Simulation summary

ordered Ga<sub>0.5</sub>Al<sub>0.5</sub>P [P-4m2], biaxially strained by -1.2% in the (110) plane / GFN1-xTB (tight binding) / mean atomic volume 21.7 A^3/atom
ordered Ga<sub>0.5</sub>Al<sub>0.5</sub>N [Pmn2<sub>1</sub>], biaxially strained by +0.8% in the (001) plane / SevenNet-0+D3(BJ) (machine-learned potential) / mean atomic volume 11.1 A^3/atom
CsFeS<sub>2</sub> [Immm], biaxially strained by +3% in the (001) plane / r2SCAN / net magnetic moment μ 0.00 Bohr magnetons per atom
TaVWC2 [R3m] / PBEsol / ρλ along the c-axis 6.436 10⁻¹⁶ Ω m²
Sr<sub>2</sub>TiRuO<sub>6</sub> [I4/m] / PBE / E<sub>form</sub> -2.50 eV/atom
2H-WSe<sub>2</sub>, 4 GPa / rev-vdW-DF2 / unit cell dimension a 3.261 Å / c lattice constant 12.53 Å / mass per unit volume 9.833 g/cm³ / average nearest-neighbor distance ⟨d<sub>NN</sub>⟩ 2.529 Å / shortest Se–X distance (X in the first shell) 2.529 Å / d<sub>max</sub> from Se to its first coordination shell 2.529 Å [observed: WSe2 (2H, P63/mmc) at ambient pressure: a = 3.286 Å; WSe2 (hexagonal, P63/mmc) at ambient pressure: density 9 g/cm³]
LuNi<sub>5</sub> [P6/mmm], biaxially strained by -1.2% in the (11-20) plane / PBEsol / unit cell dimension a 4.730 Å / c lattice constant 3.851 Å / mass per unit volume 10.31 g/cm³ / average nearest-neighbor distance ⟨d<sub>NN</sub>⟩ 2.418 Å / shortest Ni–X distance (X in the first shell) 2.353 Å / d<sub>max</sub> from Ni to its first coordination shell 2.405 Å [observed: unstrained LuNi5 (P6/mmm): a = 4.834, c = 3.969 Å (diffraction)]
ordered HgS<sub>0.8</sub>Te<sub>0.2</sub> [I-4m2] / Stillinger-Weber (force field) / softest optical mode frequency at q = 0 (negative if unstable) 36.96 cm^-1
Li2InPb [P63/mmc] / PET-OMat-S (machine-learned potential) / E<sub>form</sub> -0.14 eV/atom
HfTi<sub>2</sub>NbO<sub>8</sub> [Imm2] / r2SCAN / E<sub>form</sub> -3.35 eV/atom
Cs<sub>2</sub>SnI<sub>6</sub> [Fm-3m], [111] axis strained uniaxially by -2% / PBE / strain energy per atom 0.735 meV/atom / uniaxial normal stress (compression negative) -0.241 GPa
ScRh<sub>3</sub>C [Pm-3m] / PBEsol / mass per unit volume 9.166 g/cm³ / average nearest-neighbor distance ⟨d<sub>NN</sub>⟩ 2.191 Å / unit cell dimension a 4.046 Å / average distance from the Sc site to its 12 nearest neighbors 2.861 Å [observed: a = 4.017 Å (filled Cu3Au type, slightly carbon-deficient ScRh3C1-x, in equilibrium with Rh and C)]